Computed values

- TiTa2C3 (space group P-3m1): rev-vdW-DF2 density of states within about 0.2 eV of the Fermi energy 0.312 states/eV per atom
- Sn3ZnO4 (space group P4mm): DFT-LDA electron effective mass m* 0.56 m0
- Mo3SnS8 (space group Imm2), +2.25% biaxial strain in the (010) plane, other dimensions held: GFN1-xTB (tight binding) density of states within about 0.4 eV of the Fermi energy 0.196 states/eV per atom
- GaAlPSb (space group Pmm2): mBJ calculated band-gap energy 0.97 eV
- MgZnO2 (space group Pmc21): WC θ_D from the mean sound velocity 446.5 K
- zincblende SiSn: revPBE (remark: doubtful: the gap is so narrow that the bands may be inverted) electron effective mass m* 0.01 m0
- TiOHCl (space group Pmm2), +1.6% biaxial strain in the (001) plane: MACE-MPA-0 (machine-learned potential) volume per atom 13.2 Å³/atom
- Ga2SeS, 2D slab: HSEsol calculated lowest direct bandgap 3.176 eV
- Ti3Cu3Ga2B (space group Amm2): PET-OMat-S (machine-learned potential) lowest optical-branch frequency at the BZ center (negative for an imaginary mode) 54.52 cm-1
- HfGeO4 (space group Cmmm): SevenNet-0 (machine-learned potential) (remark: without LO-TO splitting) maximum zone-center phonon frequency (no LO-TO splitting) 767 cm-1
- Sr2BiFeO6 (space group Fm-3m): r2SCAN meta-GGA (remark: not the ground state) density of states within about 0.2 eV of the Fermi energy 0.055 states/eV per atom, spin polarization around the Fermi energy 51.93 %, Voigt–Reuss–Hill shear modulus 78.26 GPa, VRH-averaged elastic modulus E 199.7 GPa, elastic modulus C11 253.2 GPa, elastic modulus C12 96.23 GPa
- SrGa2In2 (space group Imm2), -2.4% biaxial strain in the (010) plane: DFT (PBE) longest In bond length in the first coordination shell 2.919 Å, ε_⊥ (normal to the (010) plane) 2.227 %
- Li3Fe3PdO8 (space group R-3m): DFT (PBEsol) (remark: doubtful: two programs disagree under PBEsol) density of states within about 0.4 eV of the Fermi energy 0.405 states/eV per atom
- 6H-perovskite Ba3Ir2CoO9: PBE+U ΔE_f -2.08 eV per atom
- Sc2InAlN4 (space group C2/m), +2.4% uniaxial strain along [100]: DFT (PBE) E_strained − E_unstrained 6.537 meV atom⁻¹, uniaxial stress σ (positive in tension) 7.862 GPa
- Cd3BiNAs2 (space group P-6m2), at 1.5 GPa: PW91 density of states within about 0.2 eV of the Fermi energy 0.221 states/eV per atom
- GeSi7 (space group Pm): Tersoff (force field) (remark: without LO-TO splitting) maximum zone-center phonon frequency (no LO-TO splitting) 530 cm-1
- LaLuGeI2, 2D slab: DFT (PBEsol) average nearest-neighbor distance 3.009 Å, thickness between the outermost atoms 7.153 Å, unit-cell parameter a 4.260 Å, average Lu-site bond length (6 nearest neighbors) 2.976 Å
- RhCo3 (space group P-6m2), +1.2% uniaxial strain along [0001]: DFT (PBEsol) density of states within about 0.4 eV of the Fermi energy 1.147 states/eV per atom, highest spin magnetic moment among all atomic sites 1.625 μB, E_strained − E_unstrained 1.806 meV atom⁻¹, uniaxial stress σ (positive in tension) 4.431 GPa
- BiTeCl (space group P63mc), +1.5% uniaxial strain along [0001]: HSEsol calculated band-gap energy 1.78 eV; vs expt.: unstrained BiTeCl (polar hexagonal layered, P63mc): band gap 0.7 eV (optical spectroscopy)
- Ag5VO4 (space group Pmn21): PBE+U ΔE_f -0.87 eV per atom
- SiO2 (space group P6222), -0.75% biaxial strain in the (10-10) plane: MACE-MPA-0 (machine-learned potential) volume per atom 13.9 Å³/atom; vs expt.: unstrained SiO2 (P6222): volume 13.23 Å³/atom (diffraction)
- defect chalcopyrite CdGa2Te4 (space group I-4): GLLB-SC calculated lowest direct bandgap 1.757 eV
- PbSiSb2 (space group R3m), at 1 GPa: rev-vdW-DF2 unit-cell parameter a 3.751 Å, unit-cell parameter c 29.38 Å, theoretical density 6.662 g cm⁻³, average nearest-neighbor distance 2.716 Å, shortest Pb–neighbor distance in the first coordination shell 3.163 Å, longest Pb bond length in the first coordination shell 3.450 Å